Calculated properties

| Crystal | Space group | Functional | Remark | Result | expt. |
|---|---|---|---|---|---|
| tetragonal CsPb2Cl5 | - | r²SCAN+rVV10 | - | mean atomic volume 30 A^3/atom | volume = 30.19 Å³/atom (223 K, diffraction) |
| Zr3Ir2Si | Fd-3m | r2SCAN meta-GGA | - | calculated E_g 0.0 eV | - |
| Ba2InPuO6 | Fm-3m | r2SCAN meta-GGA | - | enthalpy of formation -2.9 eV atom⁻¹ | - |
| Gd4P2Se3 | Immm | DFT (PBE) | - | mean atomic volume 27 A^3/atom | - |
| CdNi3Mn6F20 | P2 | r²SCAN+U | the magnetic order is undecided | max. atomic moment 4.27 Bohr magnetons; saturation magnetic polarisation J_s 0.75 T; energy advantage of parallel spin alignment over the best alternative arrangement -22.3 meV per magnetic atom | - |
| Cs2Hg3S4 | Ibam | r²SCAN+rVV10 | - | calculated E_g 2.3 eV | band gap = 2.81 eV (direct) |
| TiVBr4 | P2/m | r²SCAN+U+rVV10 | - | mean atomic volume 26 A^3/atom | - |
| Sm4Pt7Al6 | Im-3m | DFT (PBE) | 4f levels left out | calculated E_g 0.0 eV | - |